Calculated properties

r²SCAN run on Pd2CaBa2 in R-3, no. 148 finished: computed energy band gap = 0.00 eV
DD-r2SCANH with spin-orbit coupling run on YCsO2 in P63/mmc, no. 194 finished: computed energy band gap = 5.38 eV
r2SCAN+rVV10 run on Sn4Ir4Sr3 in I-43m, no. 217 finished: computed energy band gap = 0.00 eV
r²SCAN run on Rb5TeCl3 in R3m finished: computed energy band gap = 2.00 eV
HSE run on InTlBr4Cl2 in C2, no. 5 finished: computed energy band gap = 2.75 eV
r2SCAN+rVV10 run on Hg3O2F2 in I213 finished: computed energy band gap = 0.71 eV
HSE run on Zr3PbSi4O16 in Cm, no. 8 finished: computed energy band gap = 3.54 eV
HSE run on CoTl2LiCl6 in Fm-3m, no. 225 finished: computed energy band gap = 2.37 eV
DD-r2SCANH run on beryllium silicate in R-3, no. 148 finished: computed energy band gap = 10.12 eV [measured: band gap 8.5 eV (single crystal, 300 K, estimate from VUV reflection and luminescence excitation spectra)]
HSE run on potassium hexachlorohafnate in P21/c, no. 14 finished: computed energy band gap = 5.59 eV
r2SCAN+rVV10 run on Al2Ca3Si3O12 garnet finished: computed energy band gap = 5.86 eV
r²SCAN run on La2TeF4 in R-3m, no. 166 finished: computed energy band gap = 2.41 eV
r²SCAN run on HgNaF3 in Pnma, no. 62 finished: computed energy band gap = 1.60 eV
r²SCAN run on ErAcAl4 in P6/mmm (remark: 4f levels left out) finished: computed energy band gap = 0.00 eV
HSE run on vacancy-ordered double perovskite rubidium hexachloropalladate finished: computed energy band gap = 2.57 eV
HSE run on ZnLiSbS4 in I-4, no. 82 finished: computed energy band gap = 2.93 eV